Calculations on AlPt2Ti (#123) (cell parameters taken from TiCu2Al) with r²SCAN (remark: doubtful: differences from other cells or methods may come from unequal k-meshes, smearings or other settings) yield a C11 of 211.1 GPa, a C12 of 366.8 GPa, a C13 of 292.5 GPa, a C33 of 432.5 GPa and a C44 of 163.6 GPa.
With r2SCAN50, we obtain for PtZr3S6Se2 (R-3m) a computed band-gap energy of 3.25 eV.
Calculations on Ni2Pd2Hf3P4 (#6) with r²SCAN yield a mean atomic volume of 15.4 Å³/atom.
Calculations on FePtPdTe6 (#149) with HSEsol yield a magnetic moment of 0.01 μ_B/atom.
Calculations on Zn4SeSTe2 (#82) with AM05 yield a computed direct band gap of 1.477 eV.
Calculations on Ni8N (#225) (under uniaxial strain of +0.5% in the [001] direction) with MACE-MPA-0 (machine-learned potential) yield a strain energy Es of 0.135 meV atom⁻¹ and a longitudinal stress in uniaxial tension (+) or compression (−) of 0.842 GPa.
Calculations on In5AgAuCu5 (#8) with PBEsol yield a formation energy from the elements of -0.02 eV per atom.
Calculations on TaPtF6 (#225) with r²SCAN yield a mean atomic volume of 20.3 Å³/atom.
Calculations on Pt9FeMo2 (#123) with r²SCAN yield a D(E) averaged from about 0.4 eV below to about 0.4 eV above EF of 0.930 states/eV per atom, a spin polarization near EF of 6.62 %, a GH of 90.60 GPa, a VRH-averaged elastic modulus E of 243.5 GPa, a C11 of 345.9 GPa and a C12 of 233.9 GPa.
With rev-vdW-DF2, we obtain for Be2F3I (Cm) (+1% uniaxial strain along [010]) a computed band-gap energy of 4.59 eV.
With r2SCAN+rVV10, we obtain for HfSi3C4 (#215) (Imm2-ordered, unlike-pair fraction 50%) a strong-absorption onset (α = 10 μm⁻¹) of 3.039 eV, a spectral reflectance at 589 nm of 28.82 %, a refractive index at a wavelength of 589 nm of 3.318, an extinction coefficient at 589 nm of 0.000, a refractive index at a wavelength of 193 nm of 2.749 and an extinction coefficient at 193 nm of 2.324.
With r²SCAN, we obtain for InSiO3 (P-31m) (-2% uniaxial strain along [1-100]) a mean atomic volume of 13.4 Å³/atom.
With PBEsol, we obtain for Fe8Co3Pt2Ni3 (Amm2) (-0.8% biaxial strain in the (100) plane) a unit cell dimension a of 2.608 angstrom, a unit-cell parameter b of 5.088 angstrom, a lattice constant c of 27.57 angstrom, a density of 10.80 g/cc, an average nearest-neighbor distance of 2.474 angstrom and a minimum first-shell distance around Co of 2.424 angstrom.
With HSE06, we obtain for monoclinic Pt3Si (ε_biax = -3% in the (100) plane) a mean atomic volume of 14.4 Å³/atom.
Calculations on NiAs-type SnIr (#194) with OFR2 yield a formation energy from the elements of -0.26 eV per atom.
Calculations on magnesium hydride (MgH2) (#225) with rVV10 yield a mean atomic volume of 8.9 Å³/atom. Experimentally, MgH2 (P42/mnm) has a volume of 10.27 Å³/atom (diffraction).